DFT-HSE06 gives a neutral Ag-on-Ni antisite (site 3 of 3) in La2Ni4AgP3 (P-4m2) (30-atom cell, from the pure elements) (remark: doubtful: it includes the strain energy of another functional's geometry) a defect formation energy of 1.39 eV.
DFT-HSE06 predicts that the (100) surface of LuVO3 (Pnma) (5.5 Å film) has a surface energy of 1.48 J/m².
MS-B86bl gives neutral interstitial F in trigonal HgLiRbF6 (#149) (27-atom cell, from the pure elements) (remark: doubtful: it includes the strain energy of another functional's geometry) a defect formation energy of 0.11 eV.
DFT-HSE06 predicts that Li substituting for Cu in Cu2ZnSnSe4 (I-42m) (1 in 10) has a computed widest gap near the Fermi level of 0.791 eV and a computed gap between filled and empty levels of 0.791 eV. When undoped Cu2ZnSnSe4 (tetragonal (kesterite or stannite), I-4) is measured, the band gap is 0.93 eV (300 K, spectroscopic ellipsometry).
DFT (LDA) gives orthorhombic CuNpCsS3 (#63) a density of states within about 0.4 eV of the Fermi level of 1.085 states/eV per atom, a spin polarisation near the Fermi level of 99.94 % and a largest spin moment on one atom of 3.153 μB.
MS-PBEl predicts that Cu at the Pt position (4-fold site) in orthorhombic Ga4ZnPt3Y2 (#21) (1 in 9) has a density of states within about 0.4 eV of the Fermi level of 0.481 states/eV per atom.
HSEsol predicts that the tetragonal Mo4W5(101) surface (#139) (11.9 Å film) has a density of states within about 0.2 eV of the Fermi level of 0.586 states/eV per atom.
DFT-PBEsol gives a slab cut parallel to the (100) plane of AlGaAu2Ca (about 8 Å thick, with Zn for the outermost Al) a mean distance to the nearest neighbour of 2.659 Å, a height between the outermost atoms of 6.375 Å and a distance from a replaced site to the nearest atom of the rest of the film of 2.579 Å.
DFT-PBEsol predicts that a neutral vacant Au site in rhombohedral Zn2Au2Pd (#166) (35-atom cell) has a density of states within about 0.4 eV of the Fermi level of 0.254 states/eV per atom.
DFT-HSE06 predicts that the rhombohedral CoRuTa2Si2(11-20) surface (#166) (5.9 Å film) has a computed band gap of 0.00 eV.
AM05 predicts that In at the Si position (site 3 of 3) in β′-Mg9Si5 (1 in 10) has a density of states within about 0.4 eV of the Fermi level of 0.202 states/eV per atom.
r²SCAN+SOC predicts that a neutral vacant Pt site in cubic InPtZr (#216) (24-atom cell, from the pure elements) has a defect formation energy of 3.22 eV.
r²SCAN+rVV10 predicts that Te at the P position in hexagonal TiHfAsP (#186) (1 in 8) (remark: doubtful: it includes the strain energy of another functional's geometry) has a substitution energy of 2.35 eV.
DFT-PBEsol gives the orthorhombic V3SiC(110) surface (#63) (8.6 Å film) a work function of 3.75 eV.
vdW-DF-cx predicts that monoclinic Pb6Se5 (#12) has a density of states within about 0.4 eV of the Fermi level of 0.214 states/eV per atom.
DFT-PBEsol gives the tetragonal Nb2Ta(001) surface (#139) (19.7 Å film) a surface energy of 2.59 J/m².
DFT-PBEsol predicts that K at the Ba position in monoclinic Ti3SrBa2O9 (#8) (1 in 4) has a substitution energy of 4.39 eV.
DFT-HSE06 predicts that the cubic TiCaF6(001) surface (#225) (4.1 Å film) has a mean distance to the nearest neighbour of 1.910 Å, a distance between the film's outermost nuclei of 3.592 Å and a shortest distance between two atoms of 1.796 Å.
DFT-r2SCAN gives Ge at the Al position in tetragonal Al2Ga2La (#139) (10% Ge) a density of states within about 0.4 eV of the Fermi level of 0.411 states/eV per atom.
DFT-PBEsol gives the tetragonal NiIr3(100) surface (#139) (3.7 Å film) a surface energy of 3.09 J/m².
DFT-HSE06 gives neutral Sn on the Y site in hexagonal SnPd2Y (#194) (32-atom cell) a density of states within about 0.4 eV of the Fermi level of 0.332 states/eV per atom.
vdW-DF gives monoclinic Ag2CdAu7 (#12) (remark: doubtful: it includes the strain energy of another functional's geometry) an energy of formation of -0.02 eV per atom.
HSE12 predicts that O at the N position (next to 3 V and 3 W) in hexagonal WV2CrN4 (#187) (1 in 16) has a density of states within about 0.4 eV of the Fermi level of 0.398 states/eV per atom.
r²SCAN+SOC gives Au at the Mg position in cubic InZnScMg (#216) (1 in 8) a substitution energy of -0.12 eV.
DFT-r2SCAN gives MgBeSn2As4 (I-4) an energy of formation of -0.32 eV per atom.
DFT-HSE06 gives the orthorhombic ZnMg2O3(010) surface (#65) (6.4 Å film) an electron affinity of 2.25 eV.
DFT (LDA) predicts that the orthorhombic NiZrSi2(001) surface (#63) (7.6 Å film) has a work function of 4.56 eV.
PBEsol+DMFT predicts that the (110) surface of Nb2MoCo (Fm-3m) (4.4 Å film) has a largest lasting moment of a d shell in the paramagnet of 0.312 μB, a largest instantaneous moment of a d shell of 1.770 μB and a mass enhancement of the quasiparticles of 1.244.
MEAM (force field) gives rhombohedral Cu5Co3 (#166) a volume of 11.6 Å³ per atom.
r²SCAN+SOC gives neutral interstitial P in rhombohedral Ga8P5Sb3 (#146) (32-atom cell, from the pure elements) (remark: doubtful: it includes the strain energy of another functional's geometry) a defect formation energy of 2.26 eV.
HSE03+SOC gives tetragonal Ga2AuPd2 (#127) a density of states within about 0.2 eV of the Fermi level of 0.251 states/eV per atom.
DFT-r2SCAN predicts that Ga at the Zn position (site 1 of 2) in tetragonal Zn2Rh4TiMg (#123) (1 in 8) has a substitution energy of -1.05 eV.